First-principles data

CuPtS2 (space group Pmmm) by r2SCAN meta-GGA -> energy of formation -0.3 eV per atom
CaPd2Sn (110) (space group Fm-3m), slab: large by r2SCAN meta-GGA -> adsorption energy of H by r2SCAN -0.37 eV, adsorption energy of CO by r2SCAN -1.29 eV, adsorption energy of H less that of CO by r2SCAN 0.93 eV
Ag2Hg2S3Se2Si (space group C2) by r2SCAN meta-GGA -> binding energy of a hydrogen-like donor 6.1 meV, orbital radius of a hydrogen-like donor 64.0 Å, static permittivity that screens a point charge 18.5
tungsten monoboride (WB) (space group Pnma) by r2SCAN meta-GGA -> bulk modulus 356 GPa [expt.: WB (I41/amd): bulk modulus 381 GPa (powder, radial X-ray diffraction in a diamond anvil cell to 36 GPa)]
Cd7F4O4P2S6 (001) (space group P-4) by band alignment in G0W0 (on r2SCAN's bands) -> ionisation energy by G0W0 at the most stable face 8.55 eV, electron affinity by G0W0 5.77 eV
Ti10Ge5N18 (space group Cm) by r2SCAN meta-GGA -> energy of formation -1.2 eV per atom
Sc3Rh4Hg2H (space group I4/mmm) by r2SCAN meta-GGA -> net moment 0.0 μB per atom
BeCdTe2 (space group Pca21) by r2SCAN+rVV10 -> shear modulus 24 GPa, Young's modulus 62 GPa
NiPd2Tc3 (space group P63/mmc) by r2SCAN meta-GGA -> bulk modulus 252 GPa
NaAcS2 (space group R-3m) by r2SCAN+rVV10 -> volume 27 Å³ per atom
IrPO4 (space group Cmcm) by r2SCAN+rVV10 -> net moment 0.0 μB per atom
B2 YZn (space group Pm-3m) by r2SCAN meta-GGA -> net moment 0.0 μB per atom
Ir4Na3O12 (space group P1) by r2SCAN meta-GGA -> volume 13 Å³ per atom
Cu2SSe2Si (space group Cmc21) by r2SCAN+rVV10 -> net moment 0.0 μB per atom
O6Tl2W (space group P321) by r2SCAN+U -> density 9.55 g/cm³, energy above competing phases 36 meV/atom
Al2MoTi (space group P4/mmm) by r2SCAN meta-GGA -> net moment 0.0 μB per atom